{"formula": "ScCuSnS3", "sg": "Ama2", "xc": "DFT (PBEsol)", "remark": "doubtful", "average high-frequency dielectric constant": 12.83, "directionally averaged long-wavelength refractive index": 3.582}
{"formula": "lanthanum nickel arsenide (LaNi₂As₂)", "sg": "I4/mmm", "case": "under biaxial strain of -1.5% in the (001) plane", "xc": "r2SCAN-L", "density of states N(E) averaged over approximately EF ± 0.2 eV [states/eV per atom]": 0.602}
{"formula": "strontium tantalum oxide (SrTa₂O₆)", "sg": "P-31m", "xc": "DFT (PBEsol)", "formation energy [eV per atom]": -3.08}
{"formula": "cesium potassium silver antimonide (Cs₃K₂AgSb₂)", "sg": "R-3m", "case": "under biaxial strain of -3% in the (0001) plane", "xc": "hybrid DFT (HSE06)", "remark": "without LO-TO splitting", "maximum zone-center phonon frequency (no LO-TO splitting) [cm⁻¹]": 171}
{"formula": "YAuGa intermetallic", "sg": "P6₃/mmc", "xc": "BEEF-vdW", "formation energy [eV per atom]": -0.75}
{"formula": "VFeRhPt", "sg": "Pmmm", "case": "+1% uniaxial strain along [001]", "xc": "DFT (LDA)", "remark": "doubtful", "density of states N(E) averaged over approximately EF ± 0.2 eV [states/eV per atom]": 0.677, "mean Fermi velocity ⟨vF⟩ [10⁵ m/s]": 3.162, "spin polarization around the Fermi energy [%]": -51.96, "largest atomic spin magnetic moment [μ_B]": 2.416}
{"formula": "Hg₂Cd₃S₂Te₃", "sg": "R3m", "xc": "DFT (r2SCAN)", "atomic volume [A^3/atom]": 31.3}
{"formula": "lutetium cobalt germanide (LuCo₂Ge₂)", "sg": "Fmmm", "xc": "DFT (r2SCAN)", "atomic volume [A^3/atom]": 15.0}
{"formula": "barium copper oxide (BaCu₂O₂)", "sg": "I4₁/amd", "case": "P = 3 GPa", "experiment": "BaCu2O2 (I41/amd) at ambient pressure: volume = 16.48 Å³/atom (diffraction)", "xc": "rigid-ion Morse (force field)", "remark": "doubtful: it relaxed to a cell whose proportions differ from the given one's by over 8%", "atomic volume [A^3/atom]": 15.2}
{"formula": "zinc niobium fluoride (ZnNbF₆)", "sg": "P312", "case": "under biaxial strain of +2.4% in the (0001) plane", "xc": "DFT (r2SCAN)", "remark": "without LO-TO splitting", "maximum zone-center phonon frequency (no LO-TO splitting) [cm⁻¹]": 612}
{"formula": "TiSn₃S₅Se₃", "sg": "R3m", "xc": "HSE12s", "computed electronic band gap [eV]": 1.05}
{"formula": "TiCuAl₄ intermetallic", "sg": "P4/mmm", "xc": "hybrid DFT (HSE06)", "remark": "doubtful: it includes the strain energy of another functional's geometry", "formation energy [eV per atom]": 0.02}
{"formula": "AlB2N3", "sg": "P3m1", "case": "-1% biaxial strain in the (11-20) plane", "xc": "PET-OMAD-S (machine-learned potential)", "strain energy per atom [meV/atom]": 3.232, "avg. in-plane stress (+ = tension) [GPa]": -7.156}
{"formula": "lanthanum copper oxide (LaCuO₃)", "sg": "R-3c", "case": "under biaxial strain of -1% in the (10-10) plane", "xc": "DFT (r2SCAN)", "density of states N(E) averaged over approximately EF ± 0.2 eV [states/eV per atom]": 0.252, "strain energy per atom [meV/atom]": 1.875, "avg. in-plane stress (+ = tension) [GPa]": -2.731}
{"formula": "MgZn₄SeTe₄", "sg": "Imm2", "case": "[001] axis strained uniaxially by +1.2%", "xc": "hybrid DFT (HSE06)", "computed electronic band gap [eV]": 2.21}
{"formula": "In₂Al₃As₄Bi", "sg": "R3m", "xc": "hybrid DFT (HSE06)", "computed lowest direct bandgap [eV]": 0.365}
{"formula": "thallium indium bromide (TlIn₃Br₄)", "sg": "Cmmm", "xc": "DFT (PBEsol)", "atomic volume [A^3/atom]": 34.5}
{"formula": "In₂PbBr₂I₂", "sg": "C2/m", "xc": "DFT (r2SCAN)", "atomic volume [A^3/atom]": 39.1}
{"formula": "CaLaNiCu intermetallic", "sg": "Amm2", "case": "[001] axis strained uniaxially by -4.5%", "xc": "DFT (r2SCAN)", "density of states N(E) averaged over approximately EF ± 0.2 eV [states/eV per atom]": 0.712, "mean Fermi velocity ⟨vF⟩ [10⁵ m/s]": 3.550, "strain energy per atom [meV/atom]": 5.265, "uniaxial normal stress (compression negative) [GPa]": -1.695}
{"formula": "Ga₃Al₃B₂As₈", "sg": "R3m", "xc": "hybrid DFT (HSE06)", "electron effective mass [mₑ]": 0.24}
{"formula": "tantalum oxide (Ta₆O)", "sg": "C2/m", "case": "under biaxial strain of +1.2% in the (001) plane", "xc": "DFT (PBEsol)", "remark": "without LO-TO splitting", "maximum zone-center phonon frequency (no LO-TO splitting) [cm⁻¹]": 649}
{"formula": "pyrite-type SiN₂", "case": "[110] axis strained uniaxially by +0.5%", "xc": "DFT (r2SCAN)", "remark": "without LO-TO splitting", "maximum zone-center phonon frequency (no LO-TO splitting) [cm⁻¹]": 1018}
{"formula": "yttrium zinc antimonide (Y₂ZnSb)", "sg": "Amm2", "xc": "rSCAN", "remark": "doubtful: it includes the strain energy of another functional's geometry", "formation energy [eV per atom]": -0.86}
{"formula": "ZnGaAlS₂O₂", "sg": "C2", "case": "under biaxial strain of +2% in the (001) plane", "xc": "rSCAN", "computed electronic band gap [eV]": 1.77}
{"formula": "TaHf₂W₃ intermetallic", "sg": "P4/mmm", "xc": "hybrid DFT (HSE06)", "min. optical phonon freq. at Γ (imag. as negative) [cm⁻¹]": 52.00}
{"formula": "Sn₂PbGeSe₈", "sg": "P2/m", "xc": "rVV10", "computed electronic band gap [eV]": 0.00}
{"formula": "CsZnInBr₄Cl₂", "sg": "C2", "xc": "revTPSS", "remark": "doubtful: it includes the strain energy of another functional's geometry", "formation energy [eV per atom]": -1.23}
{"formula": "potassium silver bismuth phosphide (K₃Ag₃BiP)", "sg": "R3m", "xc": "DFT (PBEsol)", "directionally averaged hole effective mass (harmonic mean) [mₑ]": 0.557, "G_VRH [GPa]": 10.03, "Young's modulus E in the Hill approximation [GPa]": 26.38, "highest zone-center phonon frequency of the computed cell [cm⁻¹]": 304.5, "mixing enthalpy with respect to R-3m K₃Ag₃Bi₂ and R-3m K₃Ag₃P₂ [meV/atom]": 15.81, "νH": 0.315}
{"formula": "InYAl", "sg": "P63/mmc", "xc": "OFR2", "density of states N(E) averaged over approximately EF ± 0.2 eV [states/eV per atom]": 0.409}
{"formula": "Pt4NbV3", "sg": "I4/mmm", "xc": "optPBE-vdW", "density of states N(E) averaged over approximately EF ± 0.2 eV [states/eV per atom]": 0.759}
{"formula": "CuPbAsO₄", "sg": "P-1", "case": "under biaxial strain of -1.5% in the (001) plane", "xc": "DD-r2SCANH", "computed lowest direct bandgap [eV]": 4.240}
{"formula": "CaMgRh2N2", "sg": "P4/mmm", "xc": "HSE12s", "K0 [GPa]": 123}